Compound	Space group	Method	Average volume per atom [Å^3/atom]	experiment
monoclinic Ba₂EuI₄Cl₂	C2/c	PBE	53	-
triclinic Hg₂PtI₆	P-1	optB86b-vdW	37	-
KGaF4	Cmc21	r2SCAN	14	KGaF4 (Pnma): volume = 14.56 Å³/atom (diffraction)
tetragonal Na₂CdSe₂	P-4m2	r2SCAN+rVV10	24	-
orthorhombic Li₅TlO₄	Pmmn	r2SCAN	11	Li5TlO4 (P42/nmc): volume = 10.34 Å³/atom (diffraction)
trigonal Cs₂LiLaBr₆	P-3m1	r2SCAN+rVV10	35	-
orthorhombic La₂ZrSeS₄	Pbam	r2SCAN+rVV10	23	-
tetragonal Li₂CaSiO₄	I-42m	HSE06	10	volume = 10.33 Å³/atom (diffraction)
orthorhombic Gd₃GaO₆	Cmc2₁	r2SCAN	14	volume = 13.89 Å³/atom (diffraction)
FeIrP	Pnma	r2SCAN	13	-
orthorhombic Na₂FeO₃	Cmc2₁	r2SCAN+U	12	-
K2S	Fm-3m	r2SCAN+rVV10	33	volume = 33.65 Å³/atom (diffraction)